Computed values

G0W0 with spin-orbit coupling gives N8 Si6 Sr1 (space group Imm2) a calculated VBM–CBM gap of 5.24 eV. In the lab, it shows a band gap of 3.6 eV (powder, diffuse reflectance edge).